DFT results

Crystal	Space group	Case	Theory	Remark	Result	expt.
HfNbGe2	R-3m, rhombohedral	-	PET-OMat-S (machine-learned potential)	-	lowest Γ-point phonon frequency excluding acoustic modes (imaginary reported as negative) 116.0 cm-1	-
ordered AlP0.75As0.25	Cm, monoclinic	-	PET-OMat-S (machine-learned potential)	without LO-TO splitting	highest Γ-point phonon frequency 424 cm-1	-
molybdenum phosphide	F-43m, cubic	-	WC	-	computed energy gap 0.0 eV	MoP (P-6m2): band gap 0 eV (a metal, no gap)
PdRuFe4	Cmme, orthorhombic	ε_biax = +2.4% in the (001) plane	PBE	-	net magnetization 1.9 μ_B/atom	-
Cu3Au-type PtCu3	-	-	vdW-DF-cx	without LO-TO splitting	highest Γ-point phonon frequency 251 cm-1	-
Al3NP2	C222	-1% uniaxial strain along [100]	MACE-MPA-0 (machine-learned potential)	-	mean atomic volume 17 A^3/atom	-
ordered Sn0.5Ge0.5OS	Cmmm, orthorhombic	at 8 GPa	PBE	-	lattice parameter a 6.479 Å; b-axis lattice constant 8.160 Å; unit-cell parameter c 3.375 Å; volumetric mass density 5.349 g cm⁻³; mean nearest-neighbor separation 2.100 Å; shortest Ge nearest-neighbour distance 1.962 Å	-
silver bromide	F-43m, cubic	-	SevenNet-0 (machine-learned potential)	-	polycrystalline longitudinal sound velocity 2.692 km s⁻¹; S-wave velocity of the polycrystalline material 0.891 km s⁻¹; Debye temperature Θ_D from the average sound velocity 95.58 K	AgBr (Fm-3m): longitudinal speed of sound 2.9 km/s, Debye temperature 144 K (298 K, calorimetric, room temperature fit)
ordered Hf0.75Ti0.25Se2	C2/m, monoclinic	-	LDA	-	mean atomic volume 23 A^3/atom	-
Zr4WSi5	R-3m, rhombohedral	-	PW91	doubtful	density of electronic states g(E) within roughly 0.2 eV on either side of the Fermi level 0.368 states/eV per atom	-
SnSi5Ge6	C2	-	GFN1-xTB (tight binding)	-	lowest Γ-point phonon frequency excluding acoustic modes (imaginary reported as negative) 56.35 cm-1	-
nickel monosilicide	Pmmn, orthorhombic	-	PBEsol	doubtful: it includes the strain energy of another functional's geometry	total energy with respect to the P213 structure -45.97 meV atom⁻¹	-
Pb3S2Se	P-3m1	+1.5% uniaxial strain along [0001]	r2SCAN	-	computed lowest direct band-gap energy E_dir 0.697 eV	-
CSiO4	F-43m, cubic	-	PBE	-	VRH shear modulus G 69.52 GPa; Hill-averaged Young's modulus 184.6 GPa; stiffness matrix element C11 234.8 GPa; stiffness matrix element C12 150.8 GPa; stiffness matrix element C44 97.48 GPa	-
MgCdGe	I-4m2, tetragonal	-	PBEsol	-	heat of formation 0.1 eV per atom	-
Hf3MoC4	R-3m, rhombohedral	-	PBEsol	-	mean atomic volume 12 A^3/atom	-